Computed values

rev-vdW-DF2 predicts that NaCl-type YbSe has a bulk modulus of 56 GPa. Experiment gives it a bulk modulus of 61 GPa (powder, high-pressure X-ray diffraction).
r²SCAN+rVV10 gives TbN (Fm-3m) a bulk modulus of 175 GPa. In the lab, it shows a bulk modulus of 176 GPa (high-pressure X-ray powder diffraction to 43 GPa).
r²SCAN+D3 gives KPb2Cl5 (P2_1/c) (remark: it relaxed far from the starting structure) a bulk modulus of 28 GPa.
r²SCAN predicts that B20 CoSi (P2_13) has a bulk modulus of 249 GPa. Measurements on CoSi (P213) find a bulk modulus of 207 GPa.
vdW-DF2 predicts that cubic CdS (F-43m) has a bulk modulus of 46 GPa. As measured, CdS (wurtzite, P63mc) has a bulk modulus of 62.6 GPa.
r²SCAN predicts that MnSiO3 (P2_1/c) has a bulk modulus of 94 GPa. When it is measured, the bulk modulus is 102 GPa (clinopyroxene P21/c).
r²SCAN predicts that hcp Mg (P63/mmc) has a bulk modulus of 40 GPa. Experimentally, it has a bulk modulus of 35 GPa (hcp, 298 K).
PET-MAD, Reuss's bound at 300 K, on a structure that the potential relaxed and DFT didn't gives C16 Zr2Ni (I4/mcm) a bulk modulus of 100 GPa. Experiment gives it a bulk modulus of 119 GPa (CuAl2 (C16) type, extrapolated to 0 K).
revPBE, Reuss's bound, as under hydrostatic pressure gives huntite-type GdFe3(BO3)4 a bulk modulus of 139 GPa.
HSE06+D3 gives FeOCl (Pmmn) a bulk modulus of 42 GPa. As measured, it has a bulk modulus of 45 GPa (FeOCl type, 6 K, XRD equation of state).
r²SCAN predicts that crocoite (PbCrO4) has a bulk modulus of 49 GPa. In the lab, PbCrO4 (P21/c) shows a bulk modulus of 57 GPa (powder, 295 K, X-ray diffraction in a diamond cell).
LAK predicts that xenotime TmPO4 has a bulk modulus of 164 GPa. In the lab, it shows a bulk modulus of 135 GPa (zircon, high-pressure powder XRD).